{"formula": "Cd3SSe2", "sg": "P3m1", "case": "+3.6% uniaxial strain along [0001]", "xc": "SevenNet-l3i5+D3(BJ) (machine-learned potential)", "volume [Å³/atom]": 27.9}
{"formula": "K2AcBiS4", "sg": "P2/m", "xc": "DFT-r2SCAN", "volume [Å³/atom]": 29.3}
{"formula": "In4Rh2IrBa", "sg": "R-3m", "case": "+1.5% biaxial strain in the (11-20) plane", "xc": "DFT-PBEsol", "volume [Å³/atom]": 22.5}
{"formula": "P2O5", "sg": "P63/mmc", "xc": "r²SCAN+D3(BJ)", "volume [Å³/atom]": 14.2, "experiment": "P2O5 (Pnma): volume = 11.50 Å³/atom (233 K, diffraction)"}
{"formula": "InSc2CSn", "sg": "P4/mmm", "xc": "DFT-r2SCAN", "volume [Å³/atom]": 19.1}
{"formula": "NbHf2Si2Ge", "sg": "Cmmm", "xc": "DFT-r2SCAN", "volume [Å³/atom]": 17.2}
{"formula": "TcF6", "sg": "R-3", "xc": "rVV10", "volume [Å³/atom]": 13.6}
{"formula": "TiWHf2O8", "sg": "C222", "xc": "optPBE-vdW", "volume [Å³/atom]": 13.3}
{"formula": "Sc2MgSiS6", "sg": "R-3", "xc": "DFT-PBEsol", "volume [Å³/atom]": 19.1}
{"formula": "BiSO", "sg": "I4/mmm", "xc": "SevenNet-0 (machine-learned potential)", "volume [Å³/atom]": 19.3}
{"formula": "CdBe2S2Se", "sg": "R3m", "xc": "r²SCAN-L", "volume [Å³/atom]": 18.6}
{"formula": "ordered SrZr0.5Ti0.5O3", "sg": "Fm-3m", "xc": "MACE-MPA-0 (machine-learned potential)", "volume [Å³/atom]": 13.5}
{"formula": "C26H20N2O4Te4", "sg": "C2/c", "xc": "rVV10", "volume [Å³/atom]": 12.0}
{"formula": "CdGeTeO6", "sg": "P-31m", "xc": "DFT-r2SCAN", "volume [Å³/atom]": 12.7}
{"formula": "PdCaO3", "sg": "P6_3/mmc", "xc": "PET-MAD-S 1.6 (machine-learned potential)", "volume [Å³/atom]": 12.5}
{"formula": "Mn5Te4", "sg": "I4/m", "case": "spins alternating (001) planes", "xc": "DFT-r2SCAN", "volume [Å³/atom]": 24.0}